| formula | space group | case | method | remark | result | measured |
|---|---|---|---|---|---|---|
| Ba2FeRh4B4 | Fmmm | - | DFT-r2SCAN | - | formation energy -0.38 eV/atom | - |
| Cu3GeO4 | C2/m | - | DFT-HSE06 | - | volume 11.3 Å³/atom | - |
| Fe5SiB2(001) surface | I4/mcm | - | DFT-PBEsol | - | surface energy 2.66 J/m2 | - |
| Mn6RuSn | P4/m | - | DFT-r2SCAN | - | volume 15.1 Å³/atom | - |
| antiperovskite Mn3RhN | - | - | DFT-r2SCAN | - | volume 12.1 Å³/atom | volume = 12.19 Å³/atom (diffraction) |
| LiAl2H7 | C2/c | - | DFT-HSE06 | - | calculated least direct gap 4.68 eV | - |
| VSiO3 | R-3 | double counting: following, bands: r2scan, kelvin: 600 | r2SCAN+DMFT at 600 K | - | magnetic ions' share of the states at the poorer edge of the gap by DMFT, taken as 0 if there is no gap or a wide band sets it 93 % | - |
| Cr(OH)Cl2·H2O | I4_1 | - | r2SCAN+U | - | largest atomic moment 2.44 μB; magnetisation 0.28 T; lead of parallel spins over the best other order 1 meV per magnetic atom | - |
| NiTe2 | Fd-3m | (100) surface, no spin | r2SCAN+rVV10 | - | surface energy 0.55 J/m2 | - |
| ZrOSe | P4/nmm | - | r2SCAN+rVV10 | - | calculated band gap 1.53 eV | - |
| YAg3PdO4 | Cmce | - | DFT-HSE06 | - | formation energy -1.14 eV/atom | - |
| InAlNbSe5 | P1 | - | r2SCAN+rVV10 | - | calculated band gap 0.23 eV | - |
| Gd2SnO4 | Immm | - | r2SCAN+rVV10 | - | density 8.26 g/cm³; energy above competing phases 187 meV/atom; cohesive energy 6.31 eV/atom | - |
| Ti6Ge5 | Ibam | - | the learned potential PET-MAD, at its own relaxed structure and not DFT's | - | volume in a learned potential, at its own relaxed structure 15.89 Å³ per atom; formation energy in a learned potential, at its own relaxed structures -0.731 eV per atom; energy above rivals in a learned potential, at its own relaxed structures 10 meV per atom | volume = 16.00 Å³/atom (diffraction), formation enthalpy = -771.1 kJ/mol, or -0.7265 eV/atom (powder, 298 K, Knudsen effusion mass spectrometry) |
| Y2CrNiSi4(102) surface | Pmmn | - | DFT-r2SCAN | - | work function 3.40 eV | - |
| BeAl2O4 | Pnma | - | DFT-HSE06 | - | magnetic moment 0.00 μB/atom | - |
| AgGaS2(111) surface | I4/mcm | - | DFT-r2SCAN | perhaps lowered by a distortion | surface energy 0.24 J/m2 | - |
| SrTiO2(TeO3) | P2_1 | - | DFT-r2SCAN | - | volume 14.6 Å³/atom | - |
| Ca4AuSb3 | P2_1/m | - | DFT-r2SCAN | - | calculated band gap 0.00 eV | - |
| Ni2MoO6 | P-1 | - | r2SCAN+U | - | volume 11.8 Å³/atom | - |
| Mg3Bi | I4/mmm | NM calculation | r2SCAN+rVV10 | - | calculated band gap 0.00 eV | - |
| Fr2CsScF6 | Fm-3m | - | DFT-r2SCAN | - | magnetic moment 0.00 μB/atom | - |
| Ba2Si(BF4)2F6 | R3 | - | DFT-r2SCAN | - | formation energy -3.61 eV/atom | - |
| Ni3Pd4(001) surface | I4/mmm | - | DFT-r2SCAN | - | work function 4.91 eV | - |